{"formula": "LiZnSb", "sg": "F-43m", "xc": "r2SCAN+rVV10", "cell volume per atom [Å³ per atom]": 20}
{"formula": "trigonal CrAlSc3N5", "sg": "P3m1, #156", "xc": "r²SCAN", "cell volume per atom [Å³ per atom]": 10}
{"formula": "Pd2C", "sg": "P-31m", "xc": "r²SCAN", "cell volume per atom [Å³ per atom]": 13}
{"formula": "CaVSi2O6", "sg": "C2/c", "xc": "r2SCAN+U", "cell volume per atom [Å³ per atom]": 11}
{"formula": "BaSrYTaO6", "sg": "R3", "xc": "r²SCAN", "cell volume per atom [Å³ per atom]": 15}
{"formula": "monoclinic Mn3Ni2O8", "sg": "C2/m, #12", "xc": "r²SCAN", "cell volume per atom [Å³ per atom]": 10}
{"formula": "chalcopyrite SnCdSb2", "xc": "r2SCAN+rVV10", "cell volume per atom [Å³ per atom]": 34}
{"formula": "hexagonal SnIn2Ti", "sg": "P-62m, #189", "case": "nonmagnetic calculation", "xc": "r²SCAN", "cell volume per atom [Å³ per atom]": 22}
{"formula": "monoclinic germanium nitride (Ge3N4)", "sg": "P2_1/c, #14", "xc": "r²SCAN", "cell volume per atom [Å³ per atom]": 10}
{"formula": "tetragonal Be2Ni", "sg": "P4/mmm, #123", "xc": "r²SCAN", "cell volume per atom [Å³ per atom]": 8}
{"formula": "orthorhombic In2PbSe4", "sg": "Pnma, #62", "xc": "r2SCAN+rVV10", "cell volume per atom [Å³ per atom]": 25}
{"formula": "monoclinic SnCoF7", "sg": "P2_1/c, #14", "xc": "r2SCAN+U+rVV10", "cell volume per atom [Å³ per atom]": 12}
{"formula": "Fe2Se3", "sg": "Pmmn", "xc": "r²SCAN", "cell volume per atom [Å³ per atom]": 25}
{"formula": "rhombohedral Bi2Ag3Rb2Cs", "sg": "R-3m, #166", "xc": "r²SCAN", "cell volume per atom [Å³ per atom]": 36}
{"formula": "orthorhombic AlGaBN3", "sg": "Pmm2, #25", "xc": "r²SCAN", "cell volume per atom [Å³ per atom]": 12}
{"formula": "Sc2Te3", "sg": "R-3c", "case": "no spin", "xc": "r2SCAN+rVV10", "cell volume per atom [Å³ per atom]": 30, "observed": "Sc2Te3 (Fddd): volume 29.41 Å³/atom (298 K, diffraction)"}
{"formula": "rhombohedral SbTeO3I", "sg": "R32, #155", "xc": "r²SCAN", "cell volume per atom [Å³ per atom]": 25}
{"formula": "tetragonal Al2WAs4", "sg": "I-4, #82", "xc": "r2SCAN+rVV10", "cell volume per atom [Å³ per atom]": 24}
{"formula": "monoclinic SnSc2O4", "sg": "P2_1/c, #14", "xc": "r2SCAN+rVV10", "cell volume per atom [Å³ per atom]": 14}
{"formula": "B2 nickel monoaluminide", "sg": "Pm-3m, #221", "xc": "r²SCAN", "cell volume per atom [Å³ per atom]": 12, "observed": "volume 11.96 Å³/atom (diffraction)"}
{"formula": "tetragonal WGa2N4", "sg": "P-42m, #111", "xc": "r²SCAN", "cell volume per atom [Å³ per atom]": 13}
{"formula": "triclinic MoCu2Te5", "sg": "P1, #1", "xc": "r2SCAN+rVV10", "cell volume per atom [Å³ per atom]": 26}
{"formula": "hexagonal Sn2Co2Ge", "sg": "P-6m2, #187", "xc": "r²SCAN", "cell volume per atom [Å³ per atom]": 18}
{"formula": "monoclinic Ga3CuO6", "sg": "P2/c, #13", "xc": "r²SCAN", "cell volume per atom [Å³ per atom]": 10}